DFT results

1. NbMoN2 (P-3m1), -3% uniaxial strain along [0001]: DFT (PBEsol) density of states N(E) averaged over approximately E<sub>F</sub> ± 0.2 eV 0.378 states/eV per atom, elastic strain energy 22.02 meV/atom, σ<sub>uniaxial</sub> (tensile > 0) -22.80 GPa
2. ordered Ga<sub>0.75</sub>Al<sub>0.25</sub>N (P3m1), -0.5% equibiaxial strain in (10-10): GW (G0W0 from PBE) theoretical lowest direct bandgap 3.658 eV; vs experiment: Ga0.75Al0.25N (alloy, P63mc): band gap = 3.95 eV (film, 106 nm, 300 K, spectroscopic ellipsometry)
3. ZrMgLi<sub>2</sub>O<sub>4</sub> (I-4m2): rigid-ion Morse (force field) (remark: without LO-TO splitting) highest Γ-point phonon frequency 825 cm-1
4. ordered Ge<sub>0.5</sub>Si<sub>2.5</sub>N<sub>4</sub> (I-4), -2% equibiaxial strain in (110): GFN1-xTB (tight binding) electron effective mass 0.99 m_0
5. Hg<sub>2</sub>Na<sub>2</sub>CTe (P-6m2), lattice parameters set to Na<sub>2</sub>Hg<sub>2</sub>CSe values: DFT (r2SCAN) (remark: doubtful) density of states N(E) averaged over approximately E<sub>F</sub> ± 0.2 eV 0.140 states/eV per atom
6. Cu<sub>2</sub>Sb (P4/nmm), -1.5% equibiaxial strain in (001): DFT (r2SCAN) theoretical energy band gap 0.00 eV; vs experiment: unstrained Cu2Sb (P4/nmm): band gap = 0 eV (a metal, no gap)
7. CdHgSeTe (P3m1): MACE-MPA-0 (machine-learned potential) bulk modulus B 37 GPa
8. ZrHfGe<sub>2</sub>O<sub>8</sub> (P-4m2): DFT (PBE) harmonic mean of the directional hole effective masses 1.626 m_0
9. Cd<sub>2</sub>Mg<sub>2</sub>SeTe<sub>3</sub> (R3m): DFT (PBE) (remark: without LO-TO splitting) highest Γ-point phonon frequency 289 cm-1
10. Zr<sub>2</sub>LaNaO<sub>6</sub> (Fm-3m): DFT (PBEsol) (remark: doubtful: it includes the strain energy of another functional's geometry) relative energy E<sub>rel</sub> (reference: Imm2 structure) 126.6 meV/atom
11. ordered Cd<sub>0.4</sub>Mg<sub>0.6</sub>O (I-4m2): DFT (PBEsol) electron effective mass 0.24 m_0
12. rock-salt TiC (Fm-3m), at 6 GPa: DFT (PBEsol) average volume per atom 9.7 Å³ per atom; vs experiment: TiC (Fm-3m) at ambient pressure: volume = 10.13 Å³/atom (diffraction)
13. Fe2CoNi (Cm), at 5 GPa: DFT-LDA density of states N(E) averaged over approximately E<sub>F</sub> ± 0.2 eV 1.031 states/eV per atom, mean Fermi velocity ⟨v<sub>F</sub>⟩ 2.387 10⁵ m/s, spin polarisation of the electronic states near the Fermi level -46.74 %, highest spin moment of any atom 2.491 μ_B
14. zinc-blende ZnS, uniaxially strained by -1.6% along [110]: HSE06@PBE theoretical energy band gap 3.10 eV; vs experiment: unstrained ZnS (sphalerite, F-43m): band gap = 3.67 eV
15. ZnSiO3 (C2/m), +3% uniaxial strain along [010]: DFT (PBE) average volume per atom 10.0 Å³ per atom; vs experiment: unstrained ZnSiO3 (C2/c): volume = 11.05 Å³/atom (diffraction)
16. CuAuLi<sub>4</sub>Sb<sub>2</sub> (R3m), +2% equibiaxial strain in (0001): DFT (PBEsol) out-of-plane strain ε<sub>⊥</sub> for the (0001) orientation -0.571 %